In experiments on Li2Pt3B (P4332), the volume is 12.84 Å³/atom (diffraction). B3LYP gives Li2Pt3B (P4332) an average volume per atom of 13.6 A^3/atom.